L10 FePt in P4/mmm (at 5 GPa) was studied in DFT (LDA), where its average DOS within approximately ±0.2 eV of the Fermi level equals 0.712 states/eV per atom, its ⟨v$_F$⟩ equals 4.703 10⁵ m/s, its spin polarization near E$_F$ equals -28.96 % and its largest atomic spin magnetic moment equals 2.808 μ_B. Measurements on FePt (P4/mmm) find an ordered moment of 2.8 μB (for Fe, by neutron diffraction, on a bulk sample). Hg$_2$TeO$_3$ in Pma2 was studied in PBE+D4, where its hole effective mass m$_h$* harmonically averaged over directions equals 0.764 m0. Within DFT-PBE, NbSi$_5$C$_3$Ge$_3$ in P3m1 is found to have a cell length a of 3.470 Å, a lattice parameter c of 18.47 Å, a ρ$_{calc}$ of 4.202 g/cm³, a mean nearest-neighbour (NN) spacing of 2.073 Å, a min. C–1NN distance of 1.853 Å and a maximum first-shell C–neighbour separation r$_{max}$ of 2.078 Å. Within DFT-PBE, CuNi in P$\bar{6}$m2 is found to have a formation energy of 0.03 eV/atom. Ta$_2$ScLuSe$_8$ in Cm was studied in DFT-PBE, where its atomic volume equals 27.6 Å3/atom. VHf in P$\bar{6}$m2 was studied in DFT-PBE (remark: doubtful: it includes the strain energy of another functional's geometry), where its formation energy equals 0.38 eV/atom. A sheet of SnPt2S6 was studied in HSE06@PBE, where its calculated VBM–CBM gap equals 2.83 eV. WVN$_2$ in Imm2 was studied in PET-OMat-S (machine-learned potential), where its atomic volume equals 9.5 Å3/atom. Pt2AgCu5 in Cmmm (-1.5% biaxial strain in the (010) plane) was studied in DFT (LDA) (remark: doubtful), where its average DOS within approximately ±0.2 eV of the Fermi level equals 0.378 states/eV per atom. Na$_2$H$_2$AsI in Pm was studied in MACE-MPA-0 (machine-learned potential) (remark: doubtful: it relaxed to a cell whose proportions differ from the given one's by over 8%), where its formation energy equals -0.49 eV/atom. Within DFT-HSE06, HfPtSi in F-43m is found to have a calculated VBM–CBM gap of 1.67 eV. Within DFT-PBE, beta-quartz SiO$_2$ is found to have a calculated VBM–CBM gap of 5.56 eV. When SiO2 (phase not stated) is measured, the band gap is 9.0 eV (300 K). Within DFT-PBEsol, orthorhombic ZnGeN$_2$ (+1.5% biaxial strain in the (001) plane) is found to have an effective mass of electrons of 0.17 m0. Within SCAN, Nb$_2$BiSbS$_4$ in P$\bar{3}$m1 is found to have an average DOS within approximately ±0.2 eV of the Fermi level of 0.216 states/eV per atom. Within LDA+SOC, VTiHfN$_3$ in P3m1 is found to have an average DOS within approximately ±0.2 eV of the Fermi level of 0.467 states/eV per atom. An isolated sheet of BiSbS$_3$ (+1.6% biaxial strain in its plane) was studied in PET-OMat-S (machine-learned potential), where its total energy per atom referenced to zero strain equals 3.653 meV per atom and its average in-plane stress σ$_{2D}$ (+ tensile, − compressive) equals 1.287 N/m.